Formula	Space group	Case	Method	Remark	Result	measured
ordered RuGe<sub>0.125</sub>Si<sub>0.875</sub>	P4/mmm	Sb-for-Si substitution (Sb<sub>Si</sub>) (site 5 of 5), 14.3% Sb doping	r2SCAN	-	lattice constant a 4.159 Å; lattice constant c 12.15 Å; mean distance from the doped site to its 8 nearest neighbours 2.690 Å; change in volume per atom 4.989 %	-
chalcopyrite AgGaTe<sub>2</sub>	-	Lu-for-Ag substitution (Lu<sub>Ag</sub>), 1 out of 8	r2SCAN	doubtful: the k-mesh, or the interpolation on it, may be too coarse	lattice constant a 6.425 Å; lattice constant c 12.28 Å	-
NbCoSi	F-43m	Ni-for-Co substitution (Ni<sub>Co</sub>), 1 out of 16	r2SCAN	-	lattice constant a 5.601 Å; mean distance from the doped site to its 8 nearest neighbours 2.443 Å; change in volume per atom 0.127 %	-
CdZn<sub>4</sub>S<sub>4</sub>Se	I-4m2	-	r2SCAN	-	lattice constant a 3.905 Å; lattice constant c 27.88 Å	-
TiTaGe	P31m	Nb substituting for Ti, 1 in 9	r2SCAN	-	lattice constant a 6.902 Å; lattice constant c 3.572 Å; mean distance from the doped site to its 12 nearest neighbours 2.884 Å; change in volume per atom 0.607 %	-
CdHgZn2Te4	Pmm2	-	r2SCAN	-	lattice constant a 4.471 Å; lattice constant b 8.926 Å; lattice constant c 6.377 Å	-
Ga<sub>7</sub>BAs<sub>4</sub>Sb<sub>4</sub>	Amm2	In-for-Ga substitution (In<sub>Ga</sub>) (site 3 of 5), 1 out of 14	r2SCAN	-	lattice constant a 4.112 Å; lattice constant b 8.221 Å; lattice constant c 23.33 Å; mean distance from the doped site to its 4 nearest neighbours 2.645 Å; change in volume per atom 1.433 %	-
tetragonal SrTiO<sub>3</sub>	I4/mcm	Te-for-Ti substitution (Te<sub>Ti</sub>), 1 out of 8	r2SCAN	-	lattice constant a 5.558 Å; lattice constant c 7.947 Å; mean distance from the doped site to its 6 nearest neighbours 2.101 Å; change in volume per atom 3.005 %	-
RuNiCu	P3m1	Ag-for-Ru substitution (Ag<sub>Ru</sub>), 1 out of 9	r2SCAN	-	lattice constant a 2.602 Å; lattice constant c 6.223 Å; mean distance from the doped site to its 12 nearest neighbours 2.635 Å; change in volume per atom 0.972 %	-
ZrTaC<sub>2</sub>	P3m1	Sc-for-Ta substitution (Sc<sub>Ta</sub>) (site 2 of 3), 1 out of 9	r2SCAN	-	lattice constant a 3.240 Å; lattice constant c 15.92 Å; mean distance from the doped site to its 6 nearest neighbours 2.299 Å; change in volume per atom 0.538 %	-
WV<sub>2</sub>IrO<sub>8</sub>	Imm2	-	r2SCAN	-	lattice constant a 6.527 Å; lattice constant b 6.607 Å; lattice constant c 5.865 Å	-
BaCa3Pd	Pm-3m	-	r2SCAN	-	lattice constant a 5.795 Å	-
NaLa<sub>2</sub>RuO<sub>6</sub>	P2<sub>1</sub>/c	-	r2SCAN	not the ground state	lattice constant a 5.604 Å; lattice constant b 5.930 Å; lattice constant c 9.744 Å	a = 5.596, b = 5.91, c = 8.001 Å (monoclinic double perovskite, 4 K, P21/n setting, neutron powder diffraction, on the paper's own axes)
B8 AlAs	-	Nb-for-Al substitution (Nb<sub>Al</sub>), 1 out of 36	r2SCAN	-	lattice constant a 3.758 Å; lattice constant c 5.933 Å; mean distance from the doped site to its 6 nearest neighbours 2.649 Å; change in volume per atom 0.351 %	-
PdCuSn<sub>4</sub>	Fmmm	Ag-for-Cu substitution (Ag<sub>Cu</sub>), 1 out of 4	PBEsol	-	lattice constant a 9.337 Å; lattice constant b 9.349 Å; lattice constant c 11.63 Å; mean distance from the doped site to its 10 nearest neighbours 2.962 Å; change in volume per atom 1.526 %	-
chalcopyrite AgAlTe<sub>2</sub>	-	Cd-for-Al substitution (Cd<sub>Al</sub>), 1 out of 8	r2SCAN	-	lattice constant a 6.347 Å; lattice constant c 12.33 Å; mean distance from the doped site to its 4 nearest neighbours 2.806 Å; change in volume per atom 0.974 %	-
Ti2Pt9Ge	P4/mmm	-	r2SCAN	-	lattice constant a 3.919 Å; lattice constant c 11.82 Å	-
Si<sub>2</sub>CGe	C2/m	-	PBEsol	-	lattice constant a 11.63 Å; lattice constant b 3.505 Å; lattice constant c 6.299 Å; density 3.699 g/cm³; mean distance to the nearest neighbour 1.962 Å; β of the conventional cell 99.94 °	-
Ta<sub>4</sub>MoSe<sub>10</sub>	Cm	-	r²SCAN+D3(BJ)	-	lattice constant a 5.921 Å; lattice constant b 3.419 Å; lattice constant c 32.19 Å	-
Hf<sub>2</sub>FePtSb<sub>2</sub>	I-42d	-	PBEsol	-	lattice constant a 6.190 Å; lattice constant c 12.24 Å; density 12.06 g/cm³; mean distance to the nearest neighbour 2.629 Å; shortest distance between two atoms 2.599 Å	-
TaFe<sub>2</sub>Al	P4/mmm	Zn-for-Al substitution (Zn<sub>Al</sub>), 1 out of 8	r2SCAN	-	lattice constant a 4.113 Å; lattice constant c 2.994 Å; mean distance from the doped site to its 8 nearest neighbours 2.564 Å; change in volume per atom -0.158 %	-
ZrPdIn<sub>2</sub>	P4/mmm	-	r2SCAN	-	lattice constant a 3.219 Å; lattice constant c 7.584 Å	-
LaScPt<sub>2</sub>Ge<sub>2</sub>	P-3m1	-	r2SCAN	-	lattice constant a 4.384 Å; lattice constant c 7.171 Å; density 10.01 g/cm³; mean distance to the nearest neighbour 2.717 Å; shortest distance between two atoms 2.533 Å	-
Si<sub>2</sub>N<sub>2</sub>O	Cmc2<sub>1</sub>	Ru-for-Si substitution (Ru<sub>Si</sub>), 6.25% Ru doping	HSE06	-	lattice constant a 8.992 Å; lattice constant b 5.516 Å; lattice constant c 4.873 Å; mean distance from the doped site to its 4 nearest neighbours 1.894 Å; change in volume per atom 1.652 %	-